Simulation summary

* MgAs2 [P21/m]: AM05 density of states within about 0.2 eV of the Fermi energy 0.304 states/eV per atom
* AlGaP2 [P3m1, trigonal]: GFN1-xTB (tight binding) V/N 21.9 A^3/atom
* Ta2Nb4C3N3 [P3m1]: r2SCAN+SOC density of states within about 0.4 eV of the Fermi energy 0.373 states/eV per atom
* CdGaZr4 [I422, tetragonal], +2% strain applied along the [110] axis: DFT-HSE06 (remark: without LO-TO splitting) highest Γ-point phonon frequency 273 cm⁻¹
* face-centered tetragonal In, (100) biaxial strain, ε = +3%: r2SCAN+SOC density of states within about 0.2 eV of the Fermi energy 0.418 states/eV per atom, mean carrier speed at the Fermi energy 15.93 10⁵ m/s, polarization-averaged intraband plasma energy 10.28 eV, orientationally averaged ρλ figure of merit 7.654 10⁻¹⁶ Ω m², mean in-plane stress σ∥ (positive = tensile) 1.883 GPa; vs observed: unstrained In (I4/mmm): plasma energy = 10.9 eV (unrestricted Drude plus two-Lorentz fit)
* Ag7Sn [Fm-3m, cubic]: MACE-MPA-0 (machine-learned potential) V/N 18.7 A^3/atom
* B19 IrW, (010) biaxial strain, ε = -1.5%: vdW-DF2 (remark: without LO-TO splitting) highest Γ-point phonon frequency 178 cm⁻¹
* SrCu2In2 [I4/mmm], on the lattice of SrIr2In2: DFT-r2SCAN phonon contribution to the basal-plane electrical resistivity at room temperature 10.65 micro-ohm cm, phonon-limited electrical resistivity ρc at room temperature 17.15 micro-ohm cm, electron-phonon coupling strength λ 0.382, electron mean free path λ (300 K) 10.32 nm
* C2CdNiO6 [R-3, rhombohedral]: DFT-PBEsol V/N 10.0 A^3/atom
* W2OF8 [C2/m]: HISS calculated band-gap energy 1.61 eV
* Cl4PbSn [P-1, triclinic]: DD-RSH-CAM calculated band-gap energy 4.64 eV
* Ba2HfS2Se2 [I4/mmm, tetragonal], +2.4% (001) biaxial strain, out-of-plane dimension fixed: DFT-r2SCAN (remark: without LO-TO splitting) highest Γ-point phonon frequency 292 cm⁻¹
* rutile GeO2 [P42/mnm, tetragonal]: DFT-PBEsol (remark: doubtful: two programs disagree under PBEsol) calculated Eg (direct) 1.438 eV; vs observed: band gap = 4.68 eV (rutile, 10 K, optical absorption)
* MgZnS2 [I-42d], +3% uniaxial strain along [110], other dimensions held: DFT-PBEsol min. optical phonon freq. at Γ (imag. as negative) 100.3 cm⁻¹
* Mg2PbGeSb4 [I-4]: MACE-MPA-0 (machine-learned potential) elastic tensor component C44 11.09 GPa, VRH Poisson's ratio 0.400, longitudinal wave velocity of the polycrystalline aggregate 3.274 km/s, transverse sound velocity vt of the polycrystalline aggregate 1.334 km/s, Debye temperature (elastic) 138.2 K
* N3Sc2Zr [Immm, orthorhombic]: r2SCAN+SOC density of states within about 0.2 eV of the Fermi energy 0.187 states/eV per atom
* Ba2CdS4Sr [P2/m, monoclinic]: DFT-r2SCAN calculated band-gap energy 2.35 eV
* Ba2F6Mg [I4/mmm, tetragonal]: optB88-vdW calculated band-gap energy 7.05 eV
* Al2CoCu [P4/mmm, tetragonal], in the TiCuAl2 lattice: DFT-HSE06 net magnetic moment μ 0.30 μB/atom
* C5Ge2Si3 [Imm2]: rSCAN (remark: doubtful: it includes the strain energy of another functional's geometry) heat of formation 0.71 eV atom⁻¹
* Au5Fe [Cmmm, orthorhombic], in the PdAu5 lattice: PET-OMat-S (machine-learned potential) min. optical phonon freq. at Γ (imag. as negative) 57.84 cm⁻¹
* CoPdAu2In [P3m1]: DFT-HSE06 (remark: not the ground state; without LO-TO splitting) highest Γ-point phonon frequency 216 cm⁻¹
* CoCu2 [C2/m, monoclinic]: DFT (LDA) (remark: doubtful: it includes the strain energy of another functional's geometry) heat of formation 0.18 eV atom⁻¹
* H2OSn2 [C2/m, monoclinic], in the Sn2OF2 lattice: rVV10 calculated band-gap energy 0.16 eV
* Hg2S4SnZn [I-42m, tetragonal]: DFT-PBEsol min. optical phonon freq. at Γ (imag. as negative) 23.94 cm⁻¹, ε∞ (isotropic average) 8.954, directionally averaged long-wavelength refractive index 2.992
* K2Li2S4Ti [C222, orthorhombic]: DFT-HSE06 (remark: doubtful) average electron effective mass 1.58 m₀
* CaS5Sr4 [I4/mmm, tetragonal]: SevenNet-l3i5+D3(BJ) (machine-learned potential) (remark: without LO-TO splitting) highest Γ-point phonon frequency 285 cm⁻¹
* BaF6Ti [R-3m, rhombohedral], +2.4% strain applied along the [11-20] axis: DFT-PBEsol calculated Eg (direct) 4.684 eV
* K3Cu3P2 [R-3m], at 2 GPa: PET-OMat-S+D3(BJ) (machine-learned potential) (remark: without LO-TO splitting) highest Γ-point phonon frequency 393 cm⁻¹
* LaNSi2Ti2 [I4/mmm, tetragonal]: HISS calculated band-gap energy 0.00 eV
* O4SiTi [P63mc, hexagonal]: DFT-r2SCAN lattice constant a 5.588 angstrom, length of lattice vector c 9.105 angstrom, D_calc 1.887 g/cm^3, avg. NN distance rNN 1.649 angstrom
* CdF4Rb2 [I4/mmm, tetragonal], +1.6% (001) biaxial strain, out-of-plane dimension fixed: DFT-r2SCAN static dielectric constant ε0 13.4